We ran r2SCAN+U on scandium chromium oxide (Sc$_{2}$CrO$_{5}$) in No. 44 and found that its formation energy is -3.14 eV/atom. We ran r2SCAN meta-GGA on Th$_{2}$HfPt$_{3}$Sn$_{3}$ intermetallic in No. 44 and found that its formation energy is -1.11 eV/atom. When MnCrNbO6 in P312 is calculated with r2SCAN+rVV10, the formation energy is -2.42 eV/atom. We ran r2SCAN+rVV10 on RbMnBi in P4/nmm and found that its formation energy is -0.38 eV/atom. We ran r2SCAN meta-GGA on Rb$_{3}$TeBr in No. 129 and found that its formation energy is -1.50 eV/atom. When Cs3TeCl in P63/mmc is calculated with r2SCAN+rVV10, the formation energy is -1.65 eV/atom. When CsSH in I4/m is calculated with r2SCANh, the formation energy is -0.95 eV/atom. As measured, CsSH (Pm-3m) has a formation enthalpy of -263 kJ/mol (298 K). When barium bismuth telluride (Ba$_{4}$Bi$_{2}$Te) in No. 122 (no spin) is calculated with r2SCAN meta-GGA, the formation energy is -1.48 eV/atom. When calcium platinum germanide (CaPt$_{2}$Ge) in No. 194 is calculated with r2SCAN+rVV10, the formation energy is -0.76 eV/atom. When lithium copper molybdenum oxide (Li$_{3}$CuMo$_{2}$O$_{8}$) in No. 166 is calculated with DFT (PBEsol), the formation energy is -1.93 eV/atom. When Na$_{4}$SrSI$_{4}$ in No. 129 is calculated with r2SCAN meta-GGA, the formation energy is -1.65 eV/atom. When t-lithium iron(III) oxide in No. 33 is calculated with r2SCAN meta-GGA, the formation energy is -1.93 eV/atom. Experimentally, LiFeO2 (alloy, Fm-3m) has a formation enthalpy of -750.7 kJ/mol (solution calorimetry). When holmium sulfide (Ho$_{3}$S$_{4}$) in No. 220 is calculated with DFT (PBE), the formation energy is -1.98 eV/atom. We ran DFT (PBE) on lutetium platinum sulfide (Lu$_{7}$Pt$_{2}$S$_{2}$) in No. 44 and found that its formation energy is -1.15 eV/atom. When PdF2-type cobalt(II) fluoride is calculated with r2SCAN+U, the formation energy is -2.34 eV/atom. In the lab, CoF2 (P42/mnm) shows a formation enthalpy of -157 kcal/mol, or -2.27 eV/atom (298 K). We ran r2SCAN+rVV10 on CsHgBrCl$_{2}$ in No. 123 and found that its formation energy is -1.38 eV/atom. We ran r2SCAN+rVV10 on potassium sodium cobalt chloride (K$_{2}$NaCoCl$_{6}$) in No. 12 and found that its formation energy is -1.72 eV/atom. We ran HSE06 hybrid DFT on lithium magnesium borate in No. 2 and found that its formation energy is -2.61 eV/atom. When Ba$_{3}$InSe$_{4}$Cl in No. 140 is calculated with r2SCAN meta-GGA, the formation energy is -2.04 eV/atom. We ran r2SCAN+U on sodium lanthanum iron oxide (NaLa$_{2}$FeO$_{6}$) in No. 148 and found that its formation energy is -2.65 eV/atom. We ran r2SCAN+rVV10 on RhSeI in No. 156 and found that its formation energy is -0.38 eV/atom. We ran r2SCAN meta-GGA on Li$_{4}$Ca$_{2}$O(BO$_{3}$)$_{2}$ in No. 12 and found that its formation energy is -2.68 eV/atom. When KTlPbO2 in C2/m is calculated with r2SCAN+rVV10, the formation energy is -1.20 eV/atom. We ran r2SCAN meta-GGA on lithium manganese arsenide (Li$_{6}$Mn$_{4}$As$_{5}$) in No. 5 and found that its formation energy is -0.69 eV/atom.